| Compound | Space group | lab value | Theory | Result |
|---|---|---|---|---|
| ordered Sb2Se1.5Te1.5 | C2/m | - | PBE | lattice parameter a 21.15 Å; unit cell dimension b 4.200 Å; c lattice constant 7.234 Å; crystallographic density D_x 5.747 g cm⁻³; average nearest-neighbour interatomic distance 2.899 Å; lattice parameter β (conventional cell) 95.43 degrees |
| 6R-CaSi2 | R-3m | a = 3.856, c = 30.643 Å (6R polytype, hexagonal setting, powder X-ray diffraction with LaB6 standard) | PBEsol | lattice parameter a 3.856 Å; c lattice constant 29.77 Å |
| RhRu9 | P-6m2 | - | r²SCAN | lattice parameter a 2.707 Å; c lattice constant 21.39 Å |
| ZrO2 | P42/nmc | a = 5.11 Å (tetragonal, face-centred fluorite-type cell) | PBE | lattice parameter a 3.620 Å; c lattice constant 5.280 Å |